DFT results

crystal	space group	system	observed	functional	remark	result
wolframite NiWO4	-	-	-	r2SCAN+rVV10	-	mass per unit volume 8.09 g/cc
ordered GeTe0.5Se0.5	#160	-	-	PBE	-	mass per unit volume 5.62 g/cc; energy relative to competing phases 11 meV/atom; cohesion energy 3.27 eV atom⁻¹
CaSiB3	#65	-	-	r2SCAN	-	modulus of rigidity 82 GPa; E-modulus 201 GPa
CuHgO2	#14	-	-	r2SCAN	-	maximum magnetic moment on an individual atom 0.61 μ_B; saturation magnetization 0.00 T; energy gain of the FM state over the most stable alternative spin configuration -26 meV per magnetic atom
IrTe2I	#29	-	-	r2SCAN+D4	-	enthalpy of formation -0.35 eV atom⁻¹
Cs5AuTe2	P63/mmc	-	-	PBE	-	mass per unit volume 3.70 g/cc; energy relative to competing phases 34 meV/atom; cohesion energy 2.26 eV atom⁻¹
Ba(OH)2·H2O	#6	-	-	PET-MAD	-	temperature derivative of pressure at constant volume and 300 K from a machine-learned interatomic potential 2.16 MPa/K
Cs4SnSeCl4	P-1	-	-	r2SCAN+rVV10	-	mass per unit volume 4.26 g/cc; cohesion energy 3.36 eV atom⁻¹
Th7Fe3	#186	-	-	PBE	-	enthalpy of formation -0.12 eV atom⁻¹
Li3Ni4F18	#146	-	-	r2SCAN+U	the magnetic order is undecided	net magnetization 0.12 μ_B/atom
SrZrO3	#62	-	-	HSE06	-	calculated VBM–CBM gap 5.31 eV
NaLiMn3S4	#42	-	-	r2SCAN	-	mass per unit volume 2.74 g/cc; cohesion energy 3.89 eV atom⁻¹
ordered Na0.5Li0.5CuTe	#129	-	-	HSE06	-	enthalpy of formation -0.67 eV atom⁻¹
MgCoSi2O6	#15	-	-	r2SCAN+U	-	mass per unit volume 3.81 g/cc; energy relative to competing phases 10 meV/atom
La2MgTcO6	P21/c	-	-	r2SCAN	-	enthalpy of formation -3.02 eV atom⁻¹
B5CN	C2	-	-	r2SCAN	-	enthalpy of formation -0.35 eV atom⁻¹
Cs4HfTe4	#215	-	-	PBE	-	calculated minimum direct band gap 2.32 eV
Rb2MnCl4	#55	-	-	r2SCAN	-	calculated minimum direct band gap 3.69 eV
Tl2TeI6	P21/c	-	optical gap 1.47 eV (optical)	HSE06	-	calculated VBM–CBM gap 2.06 eV
Fe3CoSi4	R3	-	-	r2SCAN	-	calculated VBM–CBM gap 0.00 eV
K2FeIO6	R-3m	-	-	HSE06	-	calculated VBM–CBM gap 2.92 eV
Cs5Cd2F9	#139	-	-	r2SCAN	-	average volume per atom 22.0 Å³/atom
Tl3InCl6	#225	-	-	r2SCAN	-	optical dielectric constant calculated with r2SCAN 3.69
LiCrVO4	#74	-	-	r2SCAN	-	maximum magnetic moment on an individual atom 2.33 μ_B; saturation magnetization 0.00 T
CsTmO2	#166	-	-	r2SCAN	-	enthalpy of formation -2.94 eV atom⁻¹
Mn4SnSe2	#139	-	-	r2SCAN	-	maximum magnetic moment on an individual atom 4.11 μ_B; saturation magnetization 0.00 T; energy gain of the FM state over the most stable alternative spin configuration -300 meV per magnetic atom
CaCeTa2O8	#3	without spin polarization	-	r2SCAN	-	calculated minimum direct band gap 2.03 eV
Cs4Ni3PdO8	#38	-	-	r2SCAN	-	enthalpy of formation -1.23 eV atom⁻¹
CsNa2Pb2Cl7	#139	-	-	HSE06, on r2SCAN's cells	-	HSE06 bandgap pressure coefficient dE_g/dP -112.5 meV per GPa; derivative of the HSE06 energy gap with respect to the logarithm of the volume 2.07 eV
ordered CsGa0.5Al0.5H2	#38	-	-	r2SCAN	-	net magnetization 0.00 μ_B/atom
O3-LiCrO2	-	-	-	PBEsol+U+V (U and V by linear response)	-	largest atomic magnetic moment from PBEsol+U+V 2.47 μ_B
La3MnAs3O	#160	-	-	HSE06	-	calculated minimum direct band gap 0.82 eV